compound  symmetry  case  theory  remark  result  observed
trigonal CdCa2I6  No. 162  neutral Ca self-interstitial (Ca(i)), cell size N_atoms = 27  rVV10  doubtful  total spin moment per cell 0.433 μ_B; largest local spin magnetic moment μ_spin 0.057 μ_B  -
tetragonal InZnSr4  No. 123  (110) surface, 8.4 Å thick  SOGGA  -  density of states within about 0.2 eV of the Fermi energy 0.904 states/eV per atom  -
monoclinic Sn4TaS5Se5  No. 8  ultrathin sheet, 2-layer slab  r2SCAN+rVV10  -  cleavage energy 0.29 J m⁻²  -
RuPdGa2  Fm-3m  (110) surface, 10.7 Å film  DFT-r2SCAN  doubtful  density of states within about 0.2 eV of the Fermi energy 0.406 states/eV per atom  -
stillwellite-type SrBPO5  -  -  DFT-PBEsol  -  volume 11.5 Å3/atom  volume 11.54 Å³/atom (diffraction)
monoclinic Pt3Mo8W  No. 10  -  DFT-r2SCAN  -  a 5.591 angstrom; b 3.939 angstrom; unit-cell parameter c 8.827 angstrom  -
Mn6Ge2P  P-62m  -  PBEsol+DMFT  -  largest lasting magnetic moment of any d shell in the paramagnetic regime 3.049 μ_B; largest equal-time local magnetic moment of any d shell 3.312 μ_B  -
hexagonal CoIrNb  No. 194  -  DFT-r2SCAN  -  density of states within about 0.2 eV of the Fermi energy 0.746 states/eV per atom  -